Simulation summary

With HSE06@PBE, we obtain for WMoS3Se (Cm) (-0.75% biaxial strain in the (100) plane) a computed E_gap of 1.4 eV.
With PW91, we obtain for Sc2InN3 (P-3m1) a computed E_gap of 1.1 eV.
Calculations on PbCdS2 (R3m) with HSE06@PBE yield a computed E_gap of 1.7 eV.
Calculations on AuCu (P4/mmm) (on the lattice of NiCu) with PBE yield a computed E_gap of 0.0 eV.
With PBEsol, we obtain for TiO2 (Pnma) a computed E_gap of 2.9 eV. In the lab, TiO2 (I41/amd) shows an optical gap of 3.2 eV (the edge, not the first allowed direct transition, at room temperature, by optical absorption).
With TPSS, we obtain for MgHgZnS3 (P3m1) (remark: doubtful: the gap is so narrow that the bands may be crossed or inverted) a computed E_gap of 0.1 eV.
With HSE06@PBE, we obtain for HgMg3S2Se2 (P3m1) a computed E_gap of 2.1 eV.
Calculations on ordered Mg0.25Zn0.75O (Cm) (+1.2% biaxial strain in the (100) plane) with r²SCAN yield a computed E_gap of 1.8 eV. When Mg0.25Zn0.75O (alloy, P63mc) is measured, the band gap is 3.83 eV (film, optical absorption).
With r²SCAN, we obtain for Al3Sn (I4/mmm) (remark: doubtful: it relaxed to a cell whose proportions differ from the given one's by over 8%) a computed E_gap of 0.0 eV.
With PBEsol, we obtain for NbTi3O8 (C2/m) (+2.4% biaxial strain in the (100) plane) a computed E_gap of 0.0 eV.
Calculations on Y4MgZnS8 (F-43m) with mBJ yield a computed E_gap of 2.3 eV.
Calculations on Mo2SSe3 (P-3m1) (P-3m1 order with 5% unlike pairs) with B3LYP yield a computed E_gap of 1.4 eV.
With PBE, we obtain for NaBiS2 (R-3m) (+1% uniaxial strain along [11-20]) a computed E_gap of 1.4 eV. Measurements on NaBiS2 (alloy, Fm-3m) find a band gap of 1.4 eV (nanostructure, optical absorption).
With PW91, we obtain for cubic perovskite YAlO3 a computed E_gap of 2.9 eV.
With GW (G0W0@LDA), we obtain for CdS (P3221) a computed E_gap of 1.7 eV. In experiments on CdS (P63mc), the band gap is 2.42 eV (bulk).
Calculations on PtPdSe2S2 (P-1) (-2% uniaxial strain along [001]) with rev-vdW-DF2 (remark: doubtful: the gap is so narrow that the bands may be crossed or inverted) yield a computed E_gap of 0.1 eV.